ZrTaRu2 in P4/mmm | DFT (PBEsol) | electronic density of states near the Fermi level (within about 0.2 eV): 0.823 states/eV per atom | average electron speed at the Fermi level: 3.400 10⁵ m/s
yttrium monotelluride in P-6m2 | OFR2 | calculated energy band gap: 0.00 eV; vs measured: YTe (Fm-3m): band gap = 0 eV (a metal, no gap)
YPdAu4 in R3m | WC | electronic density of states near the Fermi level (within about 0.2 eV): 0.485 states/eV per atom
Mn2FeGa in F-43m | RPA@PBEsol (remark: doubtful: it includes the strain energy of another functional's geometry) | E_f: -0.14 eV per atom
Mg2Al2Se5 in P-3m1, at 3 GPa | SCAN+rVV10 | hole conductivity effective mass (directional harmonic mean): 0.668 m₀
FePd3Ag in Cmcm | HISS (remark: doubtful: it relaxed to a cell whose proportions differ from the given one's by over 8%) | atomic volume: 15.5 Å^3/atom
TaW5 in C2/m | EAM (force field) (remark: without LO-TO splitting) | ω_max(Γ): 226 cm-1
Ge2BiNbO6 in R3, on the lattice of Sn2BiNbO6 | optB88-vdW | effective mass of electrons: 3.68 m₀
AuCuS in Cmcm | DFT (PBEsol) | E_f: -0.08 eV per atom
HfNbGaC in P-6m2 | AM05 | atomic volume: 14.8 Å^3/atom
Zr6PdBi2 in P-62m | r2SCAN meta-GGA | E_f: -0.48 eV per atom
zinc-blende CdS in F-43m, +2% uniaxial strain along [110] | r2SCAN meta-GGA | atomic volume: 25.5 Å^3/atom; vs measured: unstrained CdS (F-43m): volume = 24.81 Å³/atom (diffraction)
Li2SOH2 in Pmn21 | mBJ | calculated energy band gap: 5.09 eV
B1 yttrium nitride, -0.8% biaxial strain in the (110) plane | r2SCAN meta-GGA | lowest optical-branch frequency at the BZ center (negative for an imaginary mode): 200.2 cm-1
Au3NbSe3Te in R3m | DFT-LDA | hole conductivity effective mass (directional harmonic mean): 0.340 m₀
C9H5N in P-1, +1.5% biaxial strain in the (001) plane | r2SCAN+D3(BJ) | distance from hydrogen to the furthest atom in its first coordination sphere: 1.085 Å | out-of-plane strain normal to (001): -0.978 %